First-principles data

| crystal | symmetry | method | remark | result | lab value |
|---|---|---|---|---|---|
| Ca2RuO4 | Pbca | HSE06 | - | calculated least direct gap 2.08 eV | - |
| Ba2Fe2OS2F2 | I4/mmm, #139 | HSE06 | - | calculated least direct gap 3.20 eV; calculated band gap with spin-orbit coupling 3.18 eV | - |
| AlSiTe3 | P-31m | HSE06 | - | calculated least direct gap 1.86 eV; calculated band gap with spin-orbit coupling 1.46 eV | - |
| Ag2WS4 | I-42m, #121 | HSE06 | - | calculated least direct gap 2.49 eV; calculated band gap with spin-orbit coupling 2.07 eV | - |
| hollandite TiO2 | I4/m | HSE06 | - | calculated least direct gap 4.27 eV; density 3.48 g/cm³; energy above competing phases 64 meV/atom | density = 3.46 g/cm³ (hollandite TiO2(H)); TiO2 (anatase, I41/amd): smallest direct gap = 3.98 eV (experiment quoted from earlier work) |
| K2PuO4 | I4/mmm | r2SCAN | - | calculated least direct gap 0.73 eV | - |
| inverse spinel Zn2SnO4 | Imma, #74 | HSE06 | - | calculated least direct gap 2.82 eV; calculated band gap with spin-orbit coupling 2.82 eV | - |
| SrLa2SnO6 | R-3, #148 | HSE06 | - | calculated least direct gap 5.89 eV; density 6.16 g/cm³; energy above competing phases 72 meV/atom | - |
| InGa2AlO6 | Pna21, #33 | HSE06 | - | calculated least direct gap 4.23 eV | - |
| Cs2Pt(IO3)6 | R-3, #148 | HSE06 | - | calculated least direct gap 4.04 eV | - |
| monoclinic AlNbO4 | - | HSE06 | - | calculated least direct gap 5.35 eV; calculated band gap with spin-orbit coupling 5.11 eV | - |
| Ag2GeTe2S | Cmc21, #36 | HSE06 | - | calculated least direct gap 0.90 eV | - |
| Ho3ScO6 | R-3, #148 | HSE06 | 4f levels left out | calculated least direct gap 6.09 eV; calculated band gap with spin-orbit coupling 6.07 eV | - |
| Ge2SiO6 | Ibam, #72 | HSE06 | - | calculated least direct gap 5.94 eV | - |
| LaSc3Nb4(PO4)8(SO4)4 | P1 | r2SCANh | - | calculated least direct gap 3.95 eV; calculated band gap with spin-orbit coupling 3.94 eV; density 2.99 g/cm³; energy above competing phases 48 meV/atom | - |
| RaMo(PO4)2 | P-1, #2 | r2SCAN+U | - | calculated least direct gap 1.76 eV; calculated band gap with spin-orbit coupling 1.72 eV | - |